Simulation summary

| formula | space group | theory | remark | result | experimental value |
|---|---|---|---|---|---|
| NiTi4Te8 | #12 | r²SCAN+rVV10 | - | Te 5p orbital occupancy per atom 4.4; tellurium 5p band centre (filled states only, Fermi level at zero) -3.31 eV | - |
| Tb2Fe12P7 | #6 | r2SCAN | metallic, and in good metals electrons carry most of the heat | Pugh's ductility index (B/G) 1.55; longitudinal wave speed c_L 5.58 km s⁻¹; transverse sound velocity 3.28 km s⁻¹; mean sound velocity v_m 3.64 km s⁻¹; T_D 462 K; κ_L,min 1.2 W/m·K | - |
| AgCd2InSe4 | #121 | r²SCAN+rVV10 | - | shear modulus 13.4 GPa; E-modulus 37.2 GPa; Poisson's ratio σ 0.39; crystal density 5.66 g/cm³; B 54.0 GPa; universal anisotropy index A^U 1.2 | - |
| C10H14NO5P | #4 | r²SCAN+rVV10 | - | O 2p orbital occupancy per atom 4.8; oxygen 2p band centre (filled states only, valence band top at zero) -3.92 eV; N 2p orbital occupancy per atom 3.8; nitrogen 2p band centre (filled states only, valence band top at zero) -5.09 eV | - |
| BaZnBiF | #129 | r²SCAN+rVV10 | - | DOS at the Fermi level (SOC included) 0.05 per eV per atom | - |
| CoCr(BO3)2 | #148 | r²SCAN+U | - | average volume per atom 8.3 A^3/atom | - |
| BGGSe | #15 | r²SCAN+rVV10 shifted to the HSE06 gap | - | calculated onset energy in excess of the band gap E_g 0.19 eV; direct-transition absorption onset at α = 10 × 10⁴ cm⁻¹ 2.96 eV; direct optical absorption coefficient α at λ = 589 nm 0.00 per μm; theoretical maximum power conversion efficiency of a 0.5 μm thick solar cell from direct absorption 12.1 % | - |
| NbRuRhGa | #216 | r2SCAN | - | Nb 4d orbital occupancy per atom 4.0; niobium 4d band centre (filled states only, Fermi level at zero) -3.84 eV; Ru 4d orbital occupancy per atom 7.4; ruthenium 4d band centre (filled states only, Fermi level at zero) -3.11 eV; Rh 4d orbital occupancy per atom 8.2; rhodium 4d band centre (filled states only, Fermi level at zero) -3.73 eV | - |
| KPuO2(NO3)3 | #15 | r²SCAN+U | - | ⟨V_Bader⟩(K) 20.6 Å3; ⟨V_Bader⟩(Pu) 14.3 Å3; ⟨V_Bader⟩(N) 6.1 Å3; ⟨V_Bader⟩(O) 15.5 Å3 | - |
| Cs2Re2S5 | R-3c | r²SCAN+rVV10 | - | average volume per atom 28.7 A^3/atom | volume 29.16 Å³/atom (diffraction) |
| BaCu2SnS4 | C2 | r2SCAN | - | elastic stiffness constant C46 -4.8 GPa | - |
| Gd5Sn3O | #193 | r2SCAN | - | enthalpy of formation -1.35 eV atom⁻¹ | - |
| Sc2Ni3Ge | #194 | r2SCAN | - | plasma energy 2.93 eV; Fermi-surface rms average of v_F 3.21 ×10⁵ m/s; product of resistivity and mean free path 20.3 ×10⁻¹⁶ Ω m²; ħω_p,min 2.31 eV; maximum Drude plasma frequency 3.90 eV; ρλ product along the best axis 13.8 ×10⁻¹⁶ Ω m² | - |
| cubic cesium tin chloride | - | r²SCAN+SOC | - | valence-band spin splitting 0.00 meV; linear spin-splitting coefficient for holes 0.00 eV Å; split-off gap in the conduction band 0.50 eV; CB spin splitting 0.00 meV; conduction-band spin-splitting coefficient α 0.00 eV Å | - |
| Na2NiH6 | #225 | HSE06 | - | calculated band gap E_g 4.11 eV | - |
| TiNbVSn | F-43m | r2SCAN | - | electron spin polarisation at ε_F 54 % | - |
| TeSe | #63 | r²SCAN+rVV10 | - | PDOS(E_F) of tellurium 5s orbitals per eV per atom of Te 0.039; PDOS(E_F) of tellurium 5p orbitals per eV per atom of Te 0.39; PDOS(E_F) of selenium 4p orbitals per eV per atom of Se 0.57 | - |
| In6AsO12 | #148 | r2SCAN | - | In 5s orbital occupancy per atom 0.5; indium 5s band centre (filled states only, Fermi level at zero) -4.66 eV; In 5p orbital occupancy per atom 0.7; indium 5p band centre (filled states only, Fermi level at zero) -2.96 eV; As 4s orbital occupancy per atom 0.7; arsenic 4s band centre (filled states only, Fermi level at zero) -8.87 eV | - |
| AgS2 | Cc | r2SCAN | - | average net Bader charge per Ag atom 0.45 e; average net Bader charge per S atom -0.23 e | - |
| NbHTeSe | #160 | r²SCAN+SOC | - | valence-band spin splitting 130 meV; CB spin splitting 24 meV | - |
| BiPdSbO6 | #149 | r2SCAN | - | effective hole mass parallel to the ab plane 3.7 mₑ; m_h* (∥ c) 1.3 mₑ | - |
| HfRh5Zn2 | #139 | r2SCAN | - | optical absorption per unit volume of a small spherical particle in water between 400 and 700 nm 11 μm²/μm³; optical absorption per unit volume of a small spherical particle in water between 700 and 1350 nm 3.4 μm²/μm³ | - |
| C13H13ClCuN2O2 | #2 | r²SCAN+rVV10 | - | enthalpy of formation -0.17 eV atom⁻¹ | - |
| RaCdP2O7 | P-1 | r2SCAN | - | electric field gradient V_zz at Ra 19.6 ×10²¹ V/m²; Ra quadrupolar asymmetry parameter η_Q 0.54; electric field gradient V_zz at Cd 12.7 ×10²¹ V/m²; Cd quadrupolar asymmetry parameter η_Q 0.42 | - |